Compound & Symmetry & Case & Theory & Remark & Result & measured \\
\hline
Ga$_{4}$Al$_{4}$NP$_{7}$ & No. 8 & neutral V$_{\mathrm{P}}$ defect (site 3 of 7), 32-atom cell, from the pure elements & r2SCAN meta-GGA & - & defect formation enthalpy ΔH$_{f}$ 3.35 eV & - \\
MgCdZnHgS$_{4}$ & No. 82 & - & HSE06 hybrid DFT & - & calculated band gap 2.36 eV & - \\
VTe$_{2}$ (vanadium ditelluride) & No. 164 & Ti$_{\mathrm{V}}$ defect, 1 in 9 & r2SCAN+rVV10 & - & a 3.730 Å; cell length c 6.506 Å; avg. dopant–NN distance (6 neighbors) 2.744 Å; change in cell volume per atom 0.548 % & - \\
Li$_{4}$CaSb$_{2}$ & No. 166 & Mn$_{\mathrm{Li}}$ defect (11-fold site), 1 in 28 & r2SCAN meta-GGA & doubtful: the moment doesn't fit the electron count, so bands are partly filled on this k-mesh & net μ$_{spin}$ per cell 4.75 μB; maximum spin magnetic moment on a single atom 4.380 μB & - \\
BaSrZnSeO$_{6}$ & No. 216 & - & HSEsol & - & average volume per atom 11.8 A^3/atom & - \\
RuRhTe$_{4}$ & No. 14 & - & DFT-LDA & - & electronic density of states near the Fermi level (within about 0.4 eV) 0.525 states/eV per atom & - \\
Ca3Zn4 & Immm & (010) surface, 4.4 Å film & TM & - & electron work function 3.06 eV & - \\
FeCo$_{4}$Ni$_{7}$ & No. 2 & (0 0 1)-oriented surface, 6.0 Å film & BEEF-vdW & - & electron work function 5.14 eV & - \\
BaOsRhP$_{2}$ & No. 119 & - & PET-MAD-S 1.6 (machine-learned potential) & - & average volume per atom 20.2 A^3/atom & - \\
FeAsP & P2/m & - & PBEsol+DMFT & - & maximum PM-phase persistent d-shell moment 0.177 μB; largest unscreened (instantaneous) d-shell local moment 1.608 μB & - \\
Ni$_{3}$Si (trinickel silicide) & No. 139 & (1 0 0)-oriented surface, 7.0 Å film & HSE06 hybrid DFT & - & electronic density of states near the Fermi level (within about 0.2 eV) 0.528 states/eV per atom & - \\
Y$_{2}$Ru$_{3}$CoSi$_{4}$ & No. 115 & neutral V$_{\mathrm{Ru}}$ defect (site 2 of 3), 30-atom cell, from the pure elements & BEEF-vdW & doubtful: it includes the strain energy of another functional's geometry & defect formation enthalpy ΔH$_{f}$ 2.36 eV & - \\
Ba$_{2}$PbBr$_{3}$I$_{3}$ & No. 189 & - & DFT (PBEsol) & - & conduction-band effective mass 0.67 mₑ & - \\
IrRh$_{2}$CoAl$_{4}$ & No. 166 & (11-20)-oriented surface, 8.3 Å film & SevenNet-0 (machine-learned potential) & - & E$_{surf}$ 1.86 J/m2 & - \\
epsilon-InSe & P-6m2 & Al substituting for In (site 2 of 2), 1 in 16 & r2SCAN+D3(BJ) & - & calculated largest gap near E$_{F}$ 0.924 eV; calculated energy gap between occupied and unoccupied states 0.924 eV & undoped InSe (P-6m2): band gap = 1.31 eV (4 K, near-band-edge photoluminescence peak) \\
ZrTi$_{2}$VN$_{4}$ & No. 166 & (11-20)-oriented surface, 6.0 Å film & DFT (PBEsol) & - & electron work function 3.21 eV & - \\
L12 Pt3Sn & Pm-3m & (311) surface, 3.6 Å film & r2SCAN meta-GGA & - & electronic density of states near the Fermi level (within about 0.2 eV) 0.819 states/eV per atom & - \\
WMoSi$_{2}$ & No. 99 & - & r2SCAN meta-GGA & - & average volume per atom 14.0 A^3/atom & - \\
CaPdIn$_{5}$ & No. 123 & - & r2SCAN+SOC & - & electronic density of states near the Fermi level (within about 0.4 eV) 0.331 states/eV per atom & - \\
YSc$_{2}$S$_{3}$ & No. 164 & - & SevenNet-0 (machine-learned potential) & - & isotropic shear modulus μ (Hill approximation) 28.91 GPa; Hill Young's modulus E$_{H}$ 78.46 GPa; elastic tensor component C$_{11}$ 130.5 GPa; elastic tensor component C$_{12}$ 64.45 GPa; elastic tensor component C$_{13}$ 81.46 GPa; elastic tensor component C$_{33}$ 106.3 GPa & - \\
BeHfSi & No. 194 & (11-20)-oriented surface, 7.4 Å film & PET-MAD-S 1.6 (machine-learned potential) & - & E$_{surf}$ 2.33 J/m2 & - \\
ZrNi8Zn3 & P3m1 & neutral Zn vacancy (next to 12 Ni and 4 Zn), 36-atom cell & TASK & - & electronic density of states near the Fermi level (within about 0.4 eV) 0.989 states/eV per atom & - \\
Ca$_{2}$Ag$_{5}$Zn$_{5}$ & No. 47 & neutral V$_{\mathrm{Ca}}$ defect (next to 6 Ag and 12 Zn), 24-atom cell, from the pure elements & r2SCAN+rVV10 & - & defect formation enthalpy ΔH$_{f}$ 2.63 eV & - \\
SrMg2Ir4Si4 & I-42m & - & DFT (PBEsol) & - & a 6.973 Å; cell length c 8.026 Å & - \\